{"formula": "CdHg3Te4", "sg": "Amm2", "case": "+1.8% shear strain between [001] and [100]", "xc": "Stillinger-Weber (force field)", "remark": "without LO-TO splitting", "highest phonon wavenumber at q = 0 (without LO–TO splitting) [cm-1]": 192}
{"formula": "wurtzite AlAs", "sg": "P6_3mc", "case": "under uniaxial strain of -1.2% in the [0001] direction", "xc": "AM05", "total energy per atom referenced to zero strain [meV per atom]": 1.385, "applied uniaxial stress (σ > 0 for tension) [GPa]": -1.580}
{"formula": "BiLi2Na", "sg": "R3m", "xc": "PET-OMat-S (machine-learned potential)", "remark": "without LO-TO splitting", "highest phonon wavenumber at q = 0 (without LO–TO splitting) [cm-1]": 361}
{"formula": "GaAl4N2P3", "sg": "I-4m2", "case": "-0.8% biaxial strain in the (001) plane", "xc": "DFT (r2SCAN)", "remark": "without LO-TO splitting", "highest phonon wavenumber at q = 0 (without LO–TO splitting) [cm-1]": 626}
{"formula": "ordered Sn0.1Ge0.3Si0.6", "sg": "Imm2", "case": "(100) biaxial strain, ε∥ = +3%, ε⊥ = 0", "xc": "DFT (r2SCAN)", "total energy per atom referenced to zero strain [meV per atom]": 24.12, "average in-plane stress (tensile positive) [GPa]": 5.448}
{"formula": "GaBNAs", "sg": "P-6m2", "xc": "PBEsol on HSE06 bands with spin–orbit coupling", "directionally averaged electron mobility at 300 K [cm²/Vs]": 1548, "basal-plane electron mobility at 300 K [cm²/Vs]": 2206, "300 K electron mobility along the crystallographic c-axis [cm²/Vs]": 232.9, "electron mobility at 300 K averaged over directions in the strained plane [cm²/Vs]": 2206, "μe,⊥(300 K) along the strain-plane normal [cm²/Vs]": 232.9, "isotropically averaged hole mobility (T = 300 K) [cm²/Vs]": 725.6}
{"formula": "Pd2Ge", "sg": "P4/nmm", "xc": "DFT (r2SCAN)", "formation energy per atom [eV atom⁻¹]": -0.5}
{"formula": "Zn2AgCu", "sg": "Fm-3m", "xc": "HISS", "density of states N(E) averaged over approximately EF ± 0.2 eV [states/eV per atom]": 0.205, "Fermi-surface average of vF [10⁵ m/s]": 16.61, "G_VRH [GPa]": 32.45, "Young's modulus (Voigt–Reuss–Hill average) [GPa]": 88.24, "C11 [GPa]": 116.6, "C12 [GPa]": 98.74}
{"formula": "CsKPbF6", "sg": "P3m1", "xc": "HSE06+BSE", "binding energy of the lowest Q = 0 exciton [eV]": 2.803, "lowest optically allowed excitonic transition energy [eV]": 3.366, "n at 589 nm including e–h interaction": 1.648}
{"formula": "ordered FrAuSe0.75S0.25", "sg": "Imm2", "case": "under an applied pressure of 4.5 GPa", "xc": "DFT (r2SCAN)", "unit cell dimension a [Å]": 6.829, "unit cell dimension b [Å]": 13.01, "length of lattice vector c [Å]": 8.492, "mass density [g/cm^3]": 8.581, "mean nearest-neighbor separation [Å]": 2.751, "shortest Se–X distance (X in the first shell) [Å]": 2.424}
{"formula": "L10 FePt", "sg": "P4/mmm", "xc": "DFT-PBEsol", "volume per atom [Å^3/atom]": 13, "observed": "volume = 13.80 Å³/atom (diffraction)"}
{"formula": "MoSnY2O8", "sg": "I-4", "xc": "DFT (r2SCAN)", "volume per atom [Å^3/atom]": 12}